delafossite InAgO2 in R-3m / CHGNet 0.3.0 (machine-learned potential) / volume per atom 15 Å^3/atom [experiment: volume 14.63 Å³/atom (diffraction)]
monoclinic Pt2S6SeTeV2 in Cm, #8, on the lattice of Nb2Pt2S6TeSe / DFT (PBEsol) / near-Fermi-level density of states (DOS, window half-width ≈ 0.4 eV) 0.384 states/eV per atom / spin polarization around the Fermi energy 37.55 % / highest spin moment of any atom 0.961 μ_B
monoclinic BrH3LiN in P2_1, #4 / r²SCAN+D3(BJ) / directional harmonic mean hole mass ⟨1/mh*⟩⁻¹ 1.459 m₀
tetragonal Au2BrCl3Cs3I in I-4m2, #119 / r2SCAN meta-GGA / volume per atom 39 Å^3/atom
tetragonal HfN8Si5 in I-4, #82, +2% biaxial strain in the (001) plane / SCAN+rVV10 / strain energy per atom 7.799 meV per atom / direction-averaged in-plane stress σip (positive for tension) 6.254 GPa
tetragonal AuCuSn in I4/mmm, #139, +2% biaxial strain in the (001) plane / DFT (PBEsol) / near-Fermi-level density of states (DOS, window half-width ≈ 0.2 eV) 0.307 states/eV per atom / direction-averaged in-plane stress σip (positive for tension) 1.922 GPa
monoclinic AsBa2InP in P2_1/m, #11, at 0.5 GPa / v2-sregTM / near-Fermi-level density of states (DOS, window half-width ≈ 0.2 eV) 0.429 states/eV per atom
monoclinic LaO3Sc in P2/c, #13 / HSE06 hybrid DFT / calculated minimum direct energy gap 5.102 eV [experiment: LaO3Sc (Pnma): band gap 6.0 eV (onset of optical conductivity)]
Zr4CoNiGe2Si2 in Cm / r2SCAN meta-GGA / density ρ 6.954 g/cc / mean distance to the closest neighbouring atom 2.491 Å / cell parameter a 9.997 Å / b lattice parameter 3.887 Å / lattice constant c 9.570 Å / angle between the a and c axes of the conventional cell 118.6 deg
tetragonal F5FeRb2 in P4/mmm, #123 / HSE06 hybrid DFT / E_f -2.8 eV/atom
monoclinic Fe6PdPt in C2/m, #12, C2/m order / r2SCAN meta-GGA (remark: doubtful: it relaxed to a cell whose proportions differ from the given one's by over 8%) / volume per atom 13 Å^3/atom
monoclinic O3S in P2_1/c, #14 / TASK / median photon energy of the optical transitions 12.72 eV
ZrTaBSn in P3m1 / DFT (PBEsol) / near-Fermi-level density of states (DOS, window half-width ≈ 0.4 eV) 0.404 states/eV per atom
C6H8P2 in P21/c / r²SCAN+D4 / me* 0.50 m₀
tetragonal ordered AlP0.5As0.5 in P4/mmm, #123 / r2SCAN meta-GGA / density ρ 3.881 g/cc / mean distance to the closest neighbouring atom 2.573 Å / cell parameter a 3.639 Å / lattice constant c 5.164 Å / mean Al-site bond distance (CN = 6) 2.576 Å
monoclinic In5N2P2Sb in C2, #5 / MACE-MPA-0 (machine-learned potential) / lowest optical phonon frequency at Γ (imaginary shown as negative) 59.32 1/cm
TaMoSSe3 in P-3m1, at 8 GPa / r²SCAN+D3(BJ) / volume per atom 18 Å^3/atom
BaSrPbF6 in Imm2, -1% uniaxial strain along [100] / HSE06 hybrid DFT / calculated minimum direct energy gap 6.781 eV / strain energy per atom 0.485 meV per atom / axial stress under uniaxial loading (tensile positive) -0.680 GPa
tetragonal AlCoPd6 in P4/mmm, #123 / DFT (PBEsol) (remark: not the ground state) / magnetization M 0.0 μB/atom
orthorhombic ordered Ta0.5Nb0.5Pd2 in Cmmm, #65 / r²SCAN+SOC (remark: doubtful: it includes the strain energy of another functional's geometry) / E_f -0.4 eV/atom
rhombohedral CdSSbSc in R3m, #160, on the lattice of CdInSbS / MACE-MPA-0 (machine-learned potential) / bulk modulus B 31 GPa
VMnAl2 in P4/mmm / PBEsol+DMFT / highest long-lived on-site d-electron moment in the paramagnetic (PM) phase 2.314 μ_B / largest instantaneous d-shell moment m_inst 2.783 μ_B
monoclinic Ag4Mg8Pd2SiSn in C2/m, #12 / DFT (PBEsol) / calculated band-gap energy 0.0 eV
monoclinic Pb6SSe4Te in Cm, #8, at 4.5 GPa / PET-OMat-S (machine-learned potential) / volume per atom 28 Å^3/atom